DFT results

GaAl4As5 (space group Imm2), +1% uniaxial strain along [001], other dimensions held
functional: DFT (PBE)
energy relative to the unstrained cell: 0.763 meV/atom
uniaxial stress, positive in tension: 1.023 GPa

TaN (space group P63/mmc), -3% biaxial strain in the (0001) plane
functional: DFT (r2SCAN)
remark: without LO-TO splitting
top optical phonon: 582 cm-1

trigonal tellurium (space group P3_121)
functional: DFT (PBEsol)
remark: without LO-TO splitting
top optical phonon: 124 cm-1
observed: highest zone-centre phonon 140 cm⁻¹ (trigonal, 300 K, Raman scattering)

Y2GeSiO7 (space group C2/m), uniaxial ε_[100] = -3%, ε⊥ = 0
functional: DFT (PBEsol)
mean electron mass: 0.48 m_e

Cu3AsS4 (space group Pmn2_1), biaxial ε∥ = +1%, (001) plane
functional: PET-OMat-S (machine-learned potential)
energy relative to the unstrained cell: 1.799 meV/atom
mean in-plane stress, positive in tension: 1.538 GPa

InAl2P3 (space group P3m1)
functional: hybrid DFT (HSE06)
theoretical smallest direct gap: 2.816 eV

PtSn3P2 (space group P1), biaxial ε∥ = -2.4%, (001) plane
functional: DFT (PBEsol)
longest distance from Sn to its first shell of neighbours: 2.802 Å
strain normal to the (001) plane: 2.495 %

Ba4Ti3O10 (space group Cmce), +2.4% uniaxial strain along [010], other dimensions held
functional: DFT (PBEsol)
mean electron mass: 0.65 m_e

HgIn (space group R-3m), biaxial ε∥ = -1.2%, (0001) plane
functional: DFT (r2SCAN)
remark: doubtful: the k-mesh, or the interpolation on it, may be too coarse; without LO-TO splitting
top optical phonon: 124 cm-1

ordered GaSe0.5S0.5 (space group P-6m2), pressurized to 1 GPa
functional: PBE+D3(BJ)
volume: 22.3 Å³/atom

BaSrRu2O6 (space group Fm-3m), at 7.5 GPa
functional: MACE-MPA-0 (machine-learned potential)
volume: 12.5 Å³/atom

quartz-type gallium orthoarsenate, uniaxial ε_[11-20] = -2.4%, ε⊥ = 0
functional: SevenNet-0 (machine-learned potential)
energy relative to the unstrained cell: 1.399 meV/atom
uniaxial stress, positive in tension: -1.301 GPa

LaYTi2O6 (space group Fm-3m)
functional: DFT (r2SCAN)
density of states within about 0.2 eV of the Fermi level: 0.393 states/eV per atom

EuZn2Ge2 (space group I4/mmm)
functional: SevenNet-0 (machine-learned potential)
volume: 20.3 Å³/atom

Na2TaNbO6 (space group R3)
functional: SevenNet-0+D3(BJ) (machine-learned potential)
lowest optical phonon at the zone centre (negative if imaginary): 70.07 cm⁻¹

CuPt-ordered In0.5Ga0.5As (space group R3m)
functional: DFT (LDA)
remark: without LO-TO splitting
top optical phonon: 254 cm-1

Ti2MnNb6O21 (space group Cm)
functional: DFT (r2SCAN)
largest spin moment on one atom: 2.830 μB

ordered Sc0.8In0.2N (space group R-3m), +3.38% [0001]/[1-100] shear strain
functional: DFT (PBEsol)
mean electron mass: 0.39 m_e

AgSrAs (space group P4_2/mmc)
functional: DFT (PBEsol)
hole mass (harmonic mean over directions): 0.506 m_e
shear modulus (Hill average): 11.61 GPa
Young's modulus (Hill average): 31.75 GPa
elastic constant C11: 119.0 GPa
elastic constant C12: 12.82 GPa

KBiTe2 (space group R-3m)
functional: GW (G₀W₀@PBE)
theoretical band gap: 1.64 eV

LaGa3B4O12 (space group R32)
functional: SevenNet-l3i5 (machine-learned potential)
elastic constant C44: 46.86 GPa

silver copper sulfide (AgCuS) (space group Cmcm), pressurized to 20 GPa
functional: DFT (PBEsol)
density: 8.594 g/cm³
mean distance to the nearest neighbour: 2.412 Å
shortest distance from Cu to its first shell of neighbours: 2.266 Å
longest distance from Cu to its first shell of neighbours: 2.266 Å
change in volume: -25.39 %
observed: AgCuS (stromeyerite, Cmcm) at ambient pressure: density 6.26 g/cm³ (from X-ray cell)

rhenium sulfide selenide (ReSeS) (space group P-3m1)
functional: rev-vdW-DF2
density of states within about 0.4 eV of the Fermi level: 0.914 states/eV per atom

PZT 50/50 (Pb2ZrTiO6) (space group Pmm2), +1.5% equibiaxial strain in (010), other strain components zero
functional: SevenNet-0 (machine-learned potential)
energy relative to the unstrained cell: 3.413 meV/atom
mean in-plane stress, positive in tension: 2.399 GPa

WZrSb2Cl2 (space group P-6m2)
functional: rev-vdW-DF2
density: 7.177 g/cm³
mean distance to the nearest neighbour: 2.706 Å
lattice constant a: 3.297 Å
lattice constant c: 14.48 Å
mean distance from the Zr site to its 6 nearest neighbours: 2.589 Å

GaAl5As6 (space group Pmm2)
functional: GFN1-xTB (tight binding)
volume: 22.1 Å³/atom

Ge9Si5 (space group R3m)
functional: DFT (PBE)
theoretical smallest direct gap: 0.495 eV

Hg5ZnSSe5 (space group Pm)
functional: DFT (PBE)
mean distance from the Hg site to its 4 nearest neighbours: 2.692 Å

MoTl6 (space group Fm-3m)
functional: vdW-DF
remark: doubtful: it includes the strain energy of another functional's geometry
energy of formation: 0.75 eV/atom

GaB2As2Sb (space group P3m1)
functional: DFT (PBE)
shear modulus (Hill average): 64.03 GPa
Young's modulus (Hill average): 154.5 GPa
elastic constant C11: 171.2 GPa
elastic constant C12: 46.81 GPa
elastic constant C13: 35.62 GPa
elastic constant C33: 214.1 GPa

ordered Zr0.25Ti0.75O2 (space group C222), +2.4% equibiaxial strain in (010), other strain components zero
functional: PW91
remark: doubtful
hole mass (harmonic mean over directions): 2.617 m_e

BaCuZrO4 (space group I4mm)
functional: PBE+U
theoretical band gap: 0.00 eV